First-principles data

[HSE] BaNi3 in R-3m, -1% uniaxial strain along [0001] (remark: without LO-TO splitting): highest optical phonon frequency at Γ = 153 cm-1
[r²SCAN+D3(BJ)] S3Y2 in C2/c: atomic volume = 25.4 Å³ per atom; vs expt.: S3Y2 (P21/m): volume 23.57 Å³/atom (293 K, diffraction)
[r²SCAN] chalcopyrite MgN2Si in I-42d: mass density = 3.160 g/cc, ⟨dNN⟩ = 1.836 angstrom, unit cell dimension a = 4.592 angstrom, lattice parameter c = 8.012 angstrom, mean distance between the magnesium site and the 4 closest atoms = 2.093 angstrom; vs expt.: MgN2Si (Pna21): density 3140 kg/m³ (ceramic, 300 K)
[r²SCAN] Ag4NiZn3 in P4/mmm: near-Fermi-level density of states (DOS, window half-width ≈ 0.2 eV) = 0.387 states/eV per atom
[rVV10] CaMn2O8 in P-3m1 (remark: without LO-TO splitting): highest optical phonon frequency at Γ = 960 cm-1
[r²SCAN] NiMoF6 in R-3: calculated min. direct gap = 0.638 eV
[HSE] CaCuLaPt in P3m1: E_f = -0.64 eV atom⁻¹
[r²SCAN+SOC] AlNbTa in I4mm: atomic volume = 17.4 Å³ per atom